Calculated properties

Q: What does DFT (PBEsol) give for HfZr2GeO8 (space group Pmm2, No. 25)?
A: The volume per atom is 10.8 A^3/atom.

Task: estimate the MACE-MPA-0 (machine-learned potential) result for the cadmium tin copper oxide CdSnCu2O4 (space group Imm2, No. 44) (remark: not the ground state).
Answer: formation enthalpy -0.83 eV/atom

Q: What does DFT (PBE) give for SnGeS2 (space group P4mm, No. 99)?
A: The electron effective mass m* is 0.37 m_e.

Q: What does DFT (PBEsol) give for PbB2GeO6 (space group R-3, No. 148) (+3% (0001) biaxial strain)?
A: The elastic strain energy is 16.18 meV atom⁻¹ and the mean biaxial stress (tension positive) is 8.159 GPa.

Q: What does DFT (PBEsol) give for the tungsten zirconium titanium nitride W2ZrTiN4 (space group Cmmm, No. 65) (under 2 GPa pressure)?
A: The volume per atom is 10.1 A^3/atom.

Task: estimate the DFT (PBEsol) result for intermetallic Mg14VGa (space group Amm2, No. 38).
Answer: magnetic moment 0.20 Bohr magnetons per atom

Q: What does DFT (PBE) give for an ultrathin sheet of WSSe?
A: The lattice parameter a is 3.252 Å, the unit-cell parameter b is 5.624 Å, the nearest-neighbor distance averaged over all atoms is 2.460 Å and the thickness t measured between outermost atomic centres is 3.393 Å.

Task: estimate the DFT (LDA) result for Cs2Sn2Cl3Br3 (space group P-4m2, No. 115) (+1.2% uniaxial strain parallel to [100]).
Answer: computed Eg 0.41 eV
Experimentally, unstrained CsSnCl1.5Br1.5 (alloy, Pm-3m) has a band gap of 2.26 eV (diffuse reflectance).

Q: What does DFT (r2SCAN) give for the cesium indium oxide CsInO2 (space group P6_3/mmc, No. 194) (under 8 GPa pressure)?
A: The computed lowest direct band-gap energy E_dir is 3.124 eV.

Task: estimate the DFT (PBEsol) result for Ge9Si (space group R3m, No. 160) (+0.75% shear deformation between [1-100] and [0001]).
Answer: elastic strain energy 0.201 meV atom⁻¹ and tangential stress 0.327 GPa

Task: estimate the DFT (PBEsol) result for HfTiO4 (hafnium titanate) (space group I4_1md, No. 109) (+2.25% biaxial strain in (001), no Poisson relaxation).
Answer: nearest-neighbor distance averaged over all atoms 1.984 Å and maximum first-shell bond length around titanium 2.093 Å

Task: estimate the SevenNet-0+D3(BJ) (machine-learned potential) result for Sn2PtS5Se (space group Cm) (+1% biaxial strain in the (100) plane).
Answer: volume per atom 21.1 A^3/atom

Task: estimate the DFT (PBEsol) result for NiAs-type molybdenum mononitride (space group P6_3/mmc, No. 194) (-0.8% (10-10) biaxial strain).
Answer: average DOS within approximately ±0.2 eV of the Fermi level 0.457 states/eV per atom, average Fermi velocity 7.138 10⁵ m/s, elastic strain energy 3.282 meV atom⁻¹ and mean biaxial stress (tension positive) -6.557 GPa

Task: estimate the WC result for anatase hafnium(IV) oxide.
Answer: computed lowest direct band-gap energy E_dir 4.579 eV
Experiment gives HfO2 (monoclinic, P21/c) a smallest direct gap of 5.61 eV (powder, 300 K, diffuse reflectance).

Q: What does DFT (PBEsol) give for Sc2Al2C2Ge (space group R3m, No. 160)?
A: The crystallographic density Dx is 3.515 g/cm³, the nearest-neighbor distance averaged over all atoms is 2.184 Å, the lattice parameter a is 3.511 Å, the unit cell dimension c is 31.94 Å and the average Ge-site bond length (first coordination sphere) is 2.460 Å.

Task: estimate the r²SCAN+D3(BJ) result for the sodium copper bromide Na2CuBr3 (space group P-3m1, No. 164).
Answer: hole effective mass (harmonic mean over directions) 2.178 m_e